Calculated properties

1. Ag₁₄As (No. 12): r²SCAN shear modulus 23 GPa, Young's modulus 64 GPa
2. ThFeB₄ (No. 55): r²SCAN shear modulus 162 GPa, Young's modulus 382 GPa
3. Fr2O (P-3m1): r²SCAN+rVV10 shear modulus 6 GPa, Young's modulus 17 GPa
4. CsKMo3O10 (Pnma): r²SCAN+U+rVV10 shear modulus 23 GPa, Young's modulus 55 GPa
5. Ir₅HgSn₆ (No. 164): r²SCAN shear modulus 46 GPa, Young's modulus 123 GPa
6. MnSc4AlNb6O24 (P-1): r²SCAN shear modulus 69 GPa, Young's modulus 184 GPa
7. Ta₃V₂Si₃B (No. 193): r²SCAN shear modulus 151 GPa, Young's modulus 371 GPa
8. Nd₃SmPa₄O₁₆ (No. 115): r²SCAN shear modulus 75 GPa, Young's modulus 200 GPa
9. TiV₂O₄ (No. 65): r²SCAN shear modulus 83 GPa, Young's modulus 206 GPa
10. Na26Li2Mg24RhBi25 (P4): r²SCAN+rVV10 shear modulus 13 GPa, Young's modulus 33 GPa
11. MnVO4 (Cmcm): r²SCAN+U shear modulus 41 GPa, Young's modulus 109 GPa
12. Ba₂MgH₆ (No. 164): r²SCAN+rVV10 shear modulus 31 GPa, Young's modulus 73 GPa
13. Ga₁₂O₁₇ (No. 2): r²SCAN shear modulus 77 GPa, Young's modulus 200 GPa
14. Cu₃As (No. 63): r²SCAN shear modulus 37 GPa, Young's modulus 101 GPa
15. AlZrTe₂ (No. 164): r²SCAN shear modulus 26 GPa, Young's modulus 62 GPa
16. Ti₁₀Hg₂PbB₁₆ (No. 156): PBEsol shear modulus 134 GPa, Young's modulus 328 GPa
17. Mn₂NbGa (No. 63): r²SCAN shear modulus 67 GPa, Young's modulus 164 GPa
18. GeIrSe (P21/c): r²SCAN shear modulus 95 GPa, Young's modulus 234 GPa
19. LiHgAl₃Si₃O₁₂ (No. 173): r²SCAN shear modulus 34 GPa, Young's modulus 84 GPa
20. Be2Al5Si2As9 (C2): r²SCAN shear modulus 51 GPa, Young's modulus 125 GPa
21. Ga₃AlN₄ (No. 215): r²SCAN shear modulus 117 GPa, Young's modulus 293 GPa
22. KPb2BiSe2S2 (R-3m): r²SCAN+rVV10 shear modulus 24 GPa, Young's modulus 60 GPa
23. Cu₆Sn₅ (No. 15): r²SCAN shear modulus 42 GPa, Young's modulus 110 GPa; vs experiment: shear modulus 35.9 GPa (ultrasonic pulse-echo), Young's modulus 85.56 GPa (293 K, static compression test)
24. Th₂PO₂ (No. 164): r²SCAN shear modulus 75 GPa, Young's modulus 191 GPa